{"compound": "ordered ZnS₀.₅Se₀.₅", "space_group": "P3m1", "method": "PBEsol", "theoretical smallest direct gap [eV]": 1.268}
{"compound": "Li2CrO4", "space_group": "Cmcm", "method": "HSEsol", "theoretical smallest direct gap [eV]": 3.703}
{"compound": "B₂Al₃N₅", "space_group": "R3m", "method": "PBE", "theoretical smallest direct gap [eV]": 3.972}
{"compound": "Ge₅Si₇", "space_group": "P3m1", "system": "uniaxial [1-100] strain of +2%", "method": "HSE06", "theoretical smallest direct gap [eV]": 0.826}
{"compound": "Li3As", "space_group": "P63/mmc", "system": "on the lattice of Li3Sb", "method": "GW (G0W0 from PBEsol)", "theoretical smallest direct gap [eV]": 1.695}
{"compound": "Mg₂Pb₃S₄Se", "space_group": "Imm2", "system": "under biaxial strain of +1% in the (001) plane", "method": "PBEsol", "theoretical smallest direct gap [eV]": 1.061}
{"compound": "ordered Sc₀.₅In₀.₂₅Ga₀.₂₅N", "space_group": "Pmm2", "method": "PBEsol", "theoretical smallest direct gap [eV]": 1.688}
{"compound": "ordered Hf₀.₅Zr₀.₅Cl₄", "space_group": "P2", "system": "under biaxial strain of +1% in the (100) plane", "method": "PBE+D3(BJ)", "theoretical smallest direct gap [eV]": 3.599}
{"compound": "SnSi₂O₆", "space_group": "C2", "method": "GW (G0W0 from PBEsol)", "theoretical smallest direct gap [eV]": 6.237}
{"compound": "Sr₃Mo₂O₉", "space_group": "R-3c", "system": "under 6 GPa", "method": "HSE06@PBE", "theoretical smallest direct gap [eV]": 4.601}
{"compound": "ZrCl₄", "space_group": "P2/c", "system": "under biaxial strain of -0.75% in the (010) plane", "method": "HSE06@PBE", "theoretical smallest direct gap [eV]": 5.204}
{"compound": "SrPbBr₄", "space_group": "P4/nmm", "system": "under 2 GPa", "method": "r²SCAN+rVV10", "theoretical smallest direct gap [eV]": 3.009}
{"compound": "PtAsF", "system": "sheet, +1.5% uniaxial strain in its plane, at right angles to a shortest lattice vector", "method": "HSE06", "theoretical smallest direct gap [eV]": 3.033}
{"compound": "ordered Cd₀.₅Hg₀.₅Se₀.₅Te₀.₅", "space_group": "R3m", "system": "under 3 GPa", "method": "HSE06+D3(BJ)", "theoretical smallest direct gap [eV]": 0.431}
{"compound": "ordered Mg₀.₅Zn₀.₅O", "space_group": "P3m1", "method": "GW (G0W0 from PBE)", "theoretical smallest direct gap [eV]": 3.268, "experimental value": "Mg0.5Zn0.5O (alloy, P63mc): band gap = 4.5 eV (film)"}
{"compound": "ordered Ga₀.₅Al₀.₅Sb", "space_group": "P3m1", "method": "GW (G0W0 from PBE)", "theoretical smallest direct gap [eV]": 0.789}
{"compound": "SnSSe", "space_group": "P2₁/m", "system": "under biaxial strain of -1.6% in the (100) plane", "method": "B3PW91", "theoretical smallest direct gap [eV]": 1.925}
{"compound": "ordered W₀.₂₅Mo₀.₇₅S₂", "space_group": "P-6m2", "method": "PBE+D3(BJ)", "theoretical smallest direct gap [eV]": 1.577}
{"compound": "rocksalt AgCl", "space_group": "Fm-3m", "method": "PBE+D3", "theoretical smallest direct gap [eV]": 2.945, "experimental value": "smallest direct gap = 5.1 eV (roughly, at an unstated temperature, from the absorption edge)"}
{"compound": "ordered Ga₀.₅AlIn₀.₅O₃", "space_group": "Cm", "system": "under biaxial strain of +1% in the (001) plane", "method": "PBE", "theoretical smallest direct gap [eV]": 2.119}
{"compound": "AgNbO₃", "space_group": "Cmcm", "system": "+1% axial strain along [001] at fixed cross-section", "method": "HSE06@PBE", "theoretical smallest direct gap [eV]": 2.909, "experimental value": "unstrained AgNbO3 (Pbcm): band gap = 2.8 eV (polycrystal, UV-vis absorption)"}
{"compound": "MgGeSb₂", "space_group": "Pna2₁", "system": "under biaxial strain of -0.5% in the (001) plane", "method": "r²SCANh", "theoretical smallest direct gap [eV]": 1.258}
{"compound": "ordered In₀.₂₅Al₀.₇₅As", "space_group": "Amm2", "system": "(010) plane strained biaxially by -1.5%, remaining dimensions unchanged", "method": "LDA", "theoretical smallest direct gap [eV]": 1.064}
{"compound": "LiZnPS₄", "space_group": "I-4", "system": "under biaxial strain of -3% in the (001) plane", "method": "PBE0@PBE", "theoretical smallest direct gap [eV]": 4.826}